DFT results

[r2SCAN meta-GGA] O4 Ti1 W1 [#31], (100) facet, 7.1 Å thick film: density of states N(E) averaged over approximately EF ± 0.2 eV = 0.394 states/eV per atom
[HSE06@PBE] Na4 S1 Se1 [#123], (101) facet, 15.3 Å thick film: ionisation energy = 4.67 eV
[EAM (force field)] Ag1 Mg1 [#221]: average volume per atom = 19.7 Å3/atom [lab value: volume 18.00 Å³/atom (diffraction)]
[DFT (PBE)] Ca1 La1 [#123]: average volume per atom = 39.3 Å3/atom
[r2SCAN+rVV10] Mo3 Se1 Te7 W1 [#156], Sb_Te (site 4 of 7), x_Sb = 4.76%: length of lattice vector a = 3.502 Å, unit cell dimension c = 28.09 Å, avg. dopant–NN distance (3 neighbors) = 2.766 Å, per-atom volume change ΔV/V0 = -0.534 %
[DFT (PBEsol)] Fe2 Ge1 Sn1 [#187]: magnetic moment = 0.69 μ_B/atom
[PET-OMAD-S (machine-learned potential)] Ca2 Cl1 Sb1 [#156] (remark: without LO-TO splitting): ω_max(Γ) = 238 1/cm
[rev-vdW-DF2] 2H-WTe2 [P63/mmc], neutral Cu interstitial, 24-atom cell, Te-rich: formation energy = 1.40 eV
[r2SCAN+rVV10] C [#69], P_C, 1 of 48 replaced (remark: doubtful: the cells may differ in a second way, such as a distortion that only some of them made, so their differences needn't come from the stated change): ΔE_sub = 3.51 eV
[TPSS] Ir3Ge7-type Mo3Sb7, Ge_Sb (7-fold site), 1 of 28 replaced (remark: doubtful: it includes the strain energy of another functional's geometry): ΔE_sub = 0.51 eV
[DFT (PBE)] C1 Ge1 Si2 [#31], (100) facet, 6.9 Å thick film: average nearest-neighbour interatomic distance = 1.990 Å, distance between the top and bottom atomic planes of the slab = 6.316 Å, smallest interatomic separation = 1.812 Å
[r2SCAN meta-GGA] As1 P1 Pd1 [#9] (remark: doubtful: it includes the strain energy of another functional's geometry): enthalpy of formation = -0.38 eV per atom
[DFT (PBEsol)] Cd1 S4 Se1 Zn4 [#160], (11-20) facet, 3.9 Å thick film (remark: doubtful: it includes the strain energy of another functional's geometry): E_surf = 0.39 J/m2
[HSE06 hybrid DFT] Ge1 Si2 Sn1 [#160], (11-20) facet, film thickness: 6.2 Å, termination: H: calculated E_gap = 2.11 eV
[r2SCAN+D3(BJ)] S1 Se3 Sn2 [#7], 2D form, N = 2 layers (remark: doubtful): CBM depth below vacuum = 5.16 eV
[DFT (PBEsol)] rock-salt CaSe [#225], (110) facet, 10.5 Å thick film: calculated E_gap = 1.61 eV [lab value: bulk CaSe (NaCl type, Fm-3m): band gap 3.85 eV (single crystal, 2 K, indirect, X conduction band to Γ valence band)]
[r2SCAN meta-GGA] antifluorite Ir2P, O_i (q = 0), 24-site supercell: maximum displacement of a host atom from its unrelaxed position = 0.052 Å
[revPBE+D3(BJ)] CaCuP [P63/mmc] (remark: doubtful): density of states N(E) averaged over approximately EF ± 0.2 eV = 0.052 states/eV per atom
[DFT (PBE)] Al3In [R-3m], Pb substituting for In, under -1.5% of biaxial strain in the (111) plane, 1 in 9: density of states N(E) averaged over approximately EF ± 0.4 eV = 0.438 states/eV per atom
[PBE+D3] As1 Ga5 P4 [#8]: hole conductivity effective mass (directional harmonic mean) = 0.195 m_e
[DFT-LDA] O3 Pd1 Se1, V_O (q = 0) (3-fold site) in a sheet, 20-site supercell, all Δμ = 0 relative to the elemental phases (remark: doubtful: it includes the strain energy of another functional's geometry): formation energy = 2.74 eV
[DFT (PBE)] O2 Zr1 [#137], (100) facet, 3.6 Å thick film: calculated direct band gap = 3.696 eV [lab value: O2 Zr1 (tetragonal, P42/nmc): smallest direct gap 5.87 eV (film, nanostructure, 5 nm layers in Al2O3 nanolaminate, Al2O3 absorption subtracted, optical transmission and reflection)]
[DFT-LDA] Al1 As2 Ga1 [#26], Al_Ga (q = 0), 32-site supercell, all Δμ = 0 relative to the elemental phases (remark: doubtful: it includes the strain energy of another functional's geometry): formation energy = -0.34 eV
[MACE-MPA-0 (machine-learned potential)] Mg4 O5 Zn1 [#12], V_O (q = 0) (next to 5 Mg and 1 Zn), 30-site supercell, all Δμ = 0 relative to the elemental phases: formation energy = 6.67 eV